Calculated properties

When CuRh2Hf (#123) is calculated with DFT-r2SCAN, the cell volume per atom is 14.6 A^3/atom. We ran optPBE-vdW on In2CuAgSe4 (#82) (remark: without LO-TO splitting) and found that its highest-frequency Γ mode without LO–TO splitting is 195 cm⁻¹. When SiSeS (P2/m) is calculated with DFT (LDA) (remark: doubtful: it includes the strain energy of another functional's geometry), the E_f is -0.54 eV atom⁻¹. We ran DFT-HSE06 on ThLi2Cs2O4 (#12) and found that its electron effective mass is 0.58 m_0. When Li2O (Fm-3m) (+4.5% uniaxial strain along [111], other dimensions held) is calculated with PET-OMat-S (machine-learned potential), the strain energy is 7.481 meV per atom and the stress along the uniaxial loading direction (positive for tension) is 5.913 GPa. We ran DFT-PBEsol on AgCuAu6Sc4 (#107) and found that its lowest optical phonon frequency at Γ (imaginary shown as negative) is 44.80 cm⁻¹. When SrTe2 (#140) is calculated with revTPSS, the calculated lowest direct bandgap is 1.479 eV. When V2MgO6 (#12) is calculated with DD-r2SCANH (remark: doubtful: this method may have relaxed the cell to another structure than the given one), the calculated lowest direct bandgap is 5.450 eV. When AuPt2Hf (#123) is calculated with DFT-HSE06, the E_f is -0.78 eV atom⁻¹. When kesterite SnMgCu2S4 is calculated with HSEsol, the calculated E_gap is 1.44 eV. Measurements on SnMgCu2S4 (I-4) find a band gap of 1.55 eV (film, optical absorption). When Sr2CuO3 (Immm) (-2% biaxial strain in the (010) plane) is calculated with DFT-HSE06, the calculated E_gap is 0.00 eV. When unstrained Sr2CuO3 (single-chain cuprate, Immm) is measured, the band gap is 1.5 eV. When SnBr2 (#12) is calculated with DFT-HSE06, the calculated lowest direct bandgap is 2.746 eV. Experimentally, SnBr2 (Pnma) has a band gap of 3.4 eV (powder, 300 K, diffuse reflectance). We ran DFT-PBEsol on monoclinic TaBiBa2O6 (under uniaxial strain of +2% in the [001] direction) (remark: without LO-TO splitting) and found that its highest-frequency Γ mode without LO–TO splitting is 750 cm⁻¹. When Pb4Se2STe (#65) is calculated with MACE-MPA-0 (machine-learned potential), the G_Hill is 21.71 GPa, the Hill Young's modulus EH is 55.69 GPa, the Γ-point frequency of the computational cell's topmost phonon branch is 162.3 cm⁻¹, the ν_VRH is 0.283, the polycrystalline longitudinal sound velocity is 3.045 km/s and the transverse wave speed cT in a polycrystalline solid is 1.675 km/s. We ran DFT-r2SCAN on HgCu2GeTe2SSe (#8) and found that its calculated E_gap is 0.00 eV. When CaBa2O3 (#71) (lattice fixed to that of Ba2SrO3) is calculated with DFT-HSE06, the calculated E_gap is 3.60 eV. When CsK2Br3 (Immm) is calculated with SevenNet-l3i5 (machine-learned potential), the G_Hill is 4.70 GPa, the Hill Young's modulus EH is 12.44 GPa, the energy per atom referenced to the P-3m1 structure is 8.20 meV per atom, the ν_VRH is 0.324, the polycrystalline longitudinal sound velocity is 2.473 km/s and the transverse wave speed cT in a polycrystalline solid is 1.262 km/s. We ran vdW-DF-cx on CdY2O4 (Cmcm) and found that its orientationally averaged effective hole mass (harmonic average) is 0.938 m_0. We ran TASK on KCsTe (#216) and found that its electron effective mass is 0.39 m_0. When W2NbHfC4 (#25) is calculated with PET-OMAD-S (machine-learned potential) (remark: without LO-TO splitting), the highest-frequency Γ mode without LO–TO splitting is 690 cm⁻¹. We ran DFT-r2SCAN on Zn2Hg2BeTe5 (#160) (remark: without LO-TO splitting) and found that its highest-frequency Γ mode without LO–TO splitting is 467 cm⁻¹. When Mo2HfN (#129) is calculated with optB88-vdW, the electronic DOS in a window of about ±0.2 eV centered on the Fermi energy is 0.473 states/eV per atom. When AgRbCsSb (#11) is calculated with DFT-HSE06, the calculated lowest direct bandgap is 1.704 eV. We ran rVV10 on K4SSe (#12) (remark: doubtful) and found that its orientationally averaged effective hole mass (harmonic average) is 1.040 m_0. When CdSiGeO5 (C2/c) is calculated with DFT-r2SCAN, the cell volume per atom is 10.6 A^3/atom. When LuYLi6P4 (#12) is calculated with DFT-r2SCAN, the lowest optical phonon frequency at Γ (imaginary shown as negative) is 94.49 cm⁻¹. When MoMnIrGe (Imm2) is calculated with r2SCAN+rVV10 (remark: doubtful), the cell volume per atom is 13.9 A^3/atom. We ran DFT-PBEsol on InS (Pnnm) (+1% biaxial strain in the (100) plane) and found that its strain energy is 0.886 meV per atom and its average in-plane stress (tensile positive) is 0.622 GPa. We ran DFT-HSE06 on Zr3Cu4Ga2 (P-62m) and found that its E_f is -0.39 eV atom⁻¹. When hcp Ru (under uniaxial strain of +1.5% in the [0001] direction) is calculated with DFT-r2SCAN, the electronic DOS in a window of about ±0.2 eV centered on the Fermi energy is 0.790 states/eV per atom, the average band velocity magnitude at EF is 6.689 10⁵ m/s and the stress along the uniaxial loading direction (positive for tension) is 8.746 GPa. We ran HSE06+D3 on α-CO (at 1.5 GPa) (remark: doubtful: two programs disagree under rVV10) and found that its relative volume change is -19.44 %. When Ni9CuAg2 (C2/m) is calculated with DFT (LDA), the electronic DOS in a window of about ±0.4 eV centered on the Fermi energy is 1.369 states/eV per atom, the spin polarisation in the vicinity of the Fermi level is -58.86 % and the largest local spin magnetic moment μ_spin is 0.644 μB.